| compound | space group | system | observed | method | remark | result |
|---|---|---|---|---|---|---|
| LuMg₂S₃ | P3̄m1 | - | - | r²SCAN | - | cell volume per atom 18.2 A^3/atom |
| Ca6FeN5 | Pnma | - | - | r²SCAN | - | cell volume per atom 17.0 A^3/atom |
| Y₂N(0001) surface | R3̄m | - | - | r2SCAN+rVV10 | - | work function 3.95 eV |
| NOF₃ (trifluoramine oxide) | Pnma | - | - | HSE06+D3 | - | cell volume per atom 16.0 A^3/atom |
| Tc₂N | P6₃/mmc | - | - | r²SCAN | - | cell volume per atom 11.1 A^3/atom |
| Hf₂ZrO₃N₂ | Cmcm | - | - | r²SCAN | - | magnetic moment per atom 0.00 Bohr magnetons per atom |
| BeMnO₂ | I4̄2d | temperature: 300 | - | r2SCAN+U | - | four-phonon scattering fraction for heat-carrying modes at 300 K from the Boltzmann transport equation with r2SCAN+U 5.6 %; phonon mean free path at 50% cumulative lattice thermal conductivity at 300 K (BTE, r2SCAN+U) 100.7 nm |
| InN (indium nitride) | F4̄3m | (110) surface | - | r2SCAN+rVV10 | - | E_surf 1.73 J/m2 |
| TiV₄C₄ | C2/m | spin-orbit: if heavy | - | r2SCAN with the coupling to phonons | - | electronic heat capacity coefficient calculated with r2SCAN, after any correction for spin-orbit interaction 11.81 mJ/(mol K²) |
| BaBe8As2P4 | I-4m2 | - | - | r2SCAN+rVV10 | - | density 3.54 g/cm3; energy above the lowest-energy combination of other phases 31 meV atom⁻¹; crystal binding energy relative to isolated atoms 4.03 eV/atom |
| BiP₂O₆ | Ccce | - | - | r2SCAN+rVV10 | - | density 4.35 g/cm3; energy above the lowest-energy combination of other phases 68 meV atom⁻¹; crystal binding energy relative to isolated atoms 5.04 eV/atom |
| LiCuFeSnS₄ | I4̄ | - | - | r²SCAN | - | E_f -0.70 eV/atom |
| TlNbO3 | R3m | - | - | r²SCAN | - | E_f -2.26 eV/atom |
| TaB | Cmcm | - | - | r²SCAN | - | α²F-weighted log-average phonon energy from r2SCAN 29.4 meV; twice the first moment of the Eliashberg function α²F(ω) in r2SCAN 449 meV² |
| Zn(OH)₂·H₂O(213̄0) surface | P31c | - | - | r²SCAN | perhaps lowered by a distortion | E_surf 0.39 J/m2 |
| rhombohedral perovskite barium cerate | - | - | BaCeO3 (Pnma): band gap 4.1 eV (optical absorption), optical gap 3.1 eV (powder, onset of absorption edge, air-annealed, optical transmission); BaCeO3 (tetragonal): density 6.363 g/cm³ | r2SCANh | - | theoretical smallest direct gap 3.63 eV; theoretical electronic band gap Eg with SOC included 3.35 eV; density 6.34 g/cm3; energy above the lowest-energy combination of other phases -38 meV atom⁻¹ |
| FeF₃ (iron(III) fluoride) | P6₃22 | - | FeF3 (hexagonal): density 3.52 g/cm³ | r2SCAN+U | - | density 3.98 g/cm3; energy above the lowest-energy combination of other phases 18 meV atom⁻¹ |
| ZnGeP2 | I-42d | temperature: 300 | thermal conductivity 36 W/(m K) (chalcopyrite, single crystal) | Boltzmann equation in PET-MAD, on a structure that the potential relaxed and DFT didn't | - | average lattice thermal conductivity at 300 K from the Boltzmann transport equation with a machine-learned potential 39.74 W m⁻¹ K⁻¹; lattice thermal conductivity (LTC) along the highest-LTC direction, MLFF-based BTE, 300 K 39.96 W m⁻¹ K⁻¹; Boltzmann-transport lattice thermal conductivity κl along the poorest-conducting direction at 300 K from a machine-learned force field 39.29 W m⁻¹ K⁻¹; ratio of maximum to minimum directional lattice thermal conductivity at 300 K from the Boltzmann transport equation with a machine learning interatomic potential 1.02; mean phonon thermal conductivity κph at 300 K for isotopically pure material (Boltzmann transport, machine-learned force field) 43.37 W m⁻¹ K⁻¹; mode-averaged relative phonon linewidth ⟨Γ/ω⟩ (MLFF + BTE, 300 K) 0.80 % |
| CuAu-type In₀.₅Ga₀.₅As | - | - | - | r²SCAN | - | G 36 GPa; Young's modulus (Y) 91 GPa |
| Re2GaAlSi2 | P4mm | (110) surface | - | r²SCAN | - | E_surf 2.26 J/m2 |
| AlSi3C3N | P3m1 | - | - | HSE06 | - | E_f -0.56 eV/atom |
| TiNbS4 | P2/m | (001) surface | - | r2SCAN+rVV10 | - | work function 5.63 eV |
| Dy3O4F | R-3m | temperature: 300 | - | r²SCAN | - | lattice contribution to the c-axis thermal conductivity at 300 K from Boltzmann transport theory at the r2SCAN level 2.77 W m⁻¹ K⁻¹ |
| ZnSb₂ | P2₁/c | temperature: 600, bands: hse06, carriers: holes, doping: 19 | - | r2SCAN's bands fitted to HSE06's (with spin-orbit coupling) | - | electronic band gap used (HSE06 hybrid functional, spin-orbit effects included) 0.80 eV |
| CdTe2 | Pnnm | - | - | r2SCAN+rVV10 | - | cell volume per atom 31.8 A^3/atom |
| FeTiTaO₆ | P4₂nm | - | - | r2SCAN+U | - | bulk elastic modulus 227 GPa |
| Tl₂W₃Te₇I₆(112̄1) surface | P31m | - | - | r2SCAN+rVV10 | perhaps lowered by a distortion | E_surf 0.17 J/m2 |
| Al₂CTe | Pna2₁ | - | - | HSEsol | - | cell volume per atom 18.3 A^3/atom |
| cubic BaFeO₃ | Pm3̄m | - | BaFeO3 (R3m): volume 13.08 Å³/atom (293 K, diffraction) | r2SCAN+U | - | cell volume per atom 12.4 A^3/atom |
| AgAuAs₂Te₂ | P2₁ | - | - | r2SCAN+rVV10 | - | E_f 0.05 eV/atom |
| Ir₂SnSb₄Te | Pnnm | temperature: 900, doping: 20 | - | r2SCAN with spin-orbit coupling | - | electron m*_cond at n = 10²⁰ cm⁻³ and 900 K 0.83 m_0; doping-optimized n-type power factor at 900 K for a 10 fs scattering time 20.1 μW/(cm K²); doping-optimised n-type power factor along the most favourable axis at 900 K for a 10 fs scattering time 22.4 μW/(cm K²); conductivity effective mass at a hole concentration of 10²⁰ cm⁻³ and 900 K 0.37 m_0; (S²σ)_max for hole doping (CRTA, τ = 10 fs, T = 900 K) 5.7 μW/(cm K²); p-type PF_max (best axis, 900 K, τ = 10 fs) 6.3 μW/(cm K²) |
| Sc8OsIr7 | Pm-3m | - | - | r²SCAN | - | density 11.91 g/cm3; energy above the lowest-energy combination of other phases -3 meV atom⁻¹; crystal binding energy relative to isolated atoms 6.69 eV/atom; N(EF) 0.18 per eV per atom |